Simulation summary

## ordered Hf0.5Zr0.25Ti0.25S2 in P2/m, #10, [010] axis strained uniaxially by +1.5%
PET-OMat-S+D3(BJ) (machine-learned potential) results
V/N: 21 A^3/atom

## TiTa3Si8 in C222, #21, [010] axis strained uniaxially by -1.2%
DFT (r2SCAN) results
V/N: 14 A^3/atom

## wurtzite GaN
DFT (r2SCAN) results
V/N: 11 A^3/atom
observed: volume 11.52 Å³/atom (diffraction)

## Ga5BN4P2 in P3m1, #156
DFT (r2SCAN) results
V/N: 13 A^3/atom

## MoW4CAs4 in P3m1, #156
DFT (PBEsol) results
V/N: 15 A^3/atom

## B2NP in P-6m2, #187
PBE+D3 results
V/N: 13 A^3/atom

## CsCl-type AlNi
DFT (PBE) results
V/N: 12 A^3/atom
observed: volume 11.96 Å³/atom (diffraction)

## Ga3InAl2As6 in P31m, #157, -0.8% (0001) biaxial strain
DFT (PBEsol) results
V/N: 23 A^3/atom

## AlB7N8 in Imm2, #44
PET-MAD-S 1.6+D3(BJ) (machine-learned potential) results
V/N: 10 A^3/atom

## ordered W0.75Mo0.25Si2 in C2/m, #12, at p = 2 GPa
SevenNet-0 (machine-learned potential) results
V/N: 14 A^3/atom

## Nb2TiN3 in P-3m1, #164
DFT (PBE) results
V/N: 10 A^3/atom

## GeSi2 in P-3m1, #164, +1% (0001) biaxial strain
SevenNet-0 (machine-learned potential) results
V/N: 22 A^3/atom

## TiSi2O6 in C2, #5, +1.6% (001) biaxial strain
DFT (PBEsol) results
V/N: 15 A^3/atom

## AgMo in Cmmm, #65, [100] axis strained uniaxially by -1.2%
DFT (PBE) results
V/N: 17 A^3/atom

## sulvanite-type TaCu3Se4 in P-43m, #215, [111] axis strained uniaxially by -1.5%
RPBE+U results
V/N: 25 A^3/atom

## NbN in Fm-3m, #225
r²SCAN+rVV10 results
V/N: 11 A^3/atom
observed: volume 10.47 Å³/atom (diffraction)

## Ru3MnO8 in C2/m
PET-OMat-S (machine-learned potential) results
V/N: 11 A^3/atom

## Ga2ZnSiO6 in P4/mmm, #123
DFT (PBEsol) results
V/N: 10 A^3/atom

## ordered Ge1.5Si1.5N4 in R3, #146, -1% (10-10) biaxial strain
PET-OMat-S (machine-learned potential) results
V/N: 11 A^3/atom

## hexagonal diamond Si in P63/mmc, #194
spline MEAM (force field) results
V/N: 20 A^3/atom
observed: Si (Fd-3m): volume 20.02 Å³/atom (diffraction)

## hexagonal MgCsCl3 in P63/mmc, #194, -3% (0001) biaxial strain
PET-OMAD-S (machine-learned potential) results
V/N: 26 A^3/atom

## AgTiSi2 in P4/nmm, #129
DFT (PBEsol) results
V/N: 15 A^3/atom

## ordered NiSe0.5S0.5 in P-6m2, #187, [1-100] axis strained uniaxially by +3%
SevenNet-l3i5 (machine-learned potential) results
V/N: 14 A^3/atom

## InAlO3 in Pm-3m
DFT (PBEsol) results
V/N: 10 A^3/atom

## Al2Nb3ZrC2 in P3m1, #156
DFT (PBEsol) results
V/N: 15 A^3/atom

## ordered ZrVGe0.5Si0.5 in P4mm, #99
DFT (r2SCAN) results
V/N: 17 A^3/atom

## ordered Ge0.5Si2.5N4 in Pm, #6, [010] axis strained uniaxially by +3%
DFT (PBE) results
V/N: 11 A^3/atom

## AlBN2 in P3m1, #156, +4.5% (0001) biaxial strain
DFT (PBE) results
V/N: 9 A^3/atom

## PbTe in Pm-3m
DFT (PBE) results
V/N: 32 A^3/atom
observed: PbTe (Fm-3m): volume 33.36 Å³/atom (120 K, diffraction)

## ordered CuIn0.5Al0.5O2 in R-3m, #166, [0001] axis strained uniaxially by +3%
DFT (PBEsol) results
V/N: 12 A^3/atom

## ordered Sn0.5Si0.5C in P3m1, #156
DFT (PBE) results
V/N: 13 A^3/atom

## delafossite InAgO2, +1% (0001) biaxial strain
PBE+D3(BJ) results
V/N: 15 A^3/atom
observed: unstrained InAgO2 (R-3m): volume 14.63 Å³/atom (diffraction)